* Ga₂AsSb in Pmm2, biaxial ε_∥ = -2.4%, (100) plane: PBE distance from As to its farthest first-shell neighbor 2.542 Å, strain along the (100) plane normal 1.484 %
* Sn2GeC in P-4m2: PBEsol ρ 6.180 g/cm³, mean nearest-neighbour distance 2.350 Å, lattice parameter a 3.909 Å, unit-cell parameter c 5.664 Å, mean C-site bond distance (CN = 4) 2.279 Å
* cubic barium metatitanate: CHGNet 0.3.0 (machine-learned potential) volume 13 A^3/atom; vs expt.: volume 12.89 Å³/atom (diffraction)
* Pt3PdSi4 in Pm, -1.2% biaxial strain in the (100) plane: r2SCAN+rVV10 calculated band-gap energy 0.0 eV
* Mg₂STe in P4̄m2: PBE ρ 3.064 g/cm³, mean nearest-neighbour distance 2.581 Å, lattice parameter a 4.322 Å, unit-cell parameter c 6.042 Å, mean Mg-site bond distance (CN = 4) 2.642 Å
* Sn2SeTe3 in P3m1: rVV10 formation enthalpy -0.1 eV atom⁻¹
* Zr2TiCrN4 in P2/m: PET-OMat-S (machine-learned potential) incompressibility 222 GPa
* potassium indium gallium selenide K₂InGaSe₄ in I4̄2m: PBEsol volume 27 A^3/atom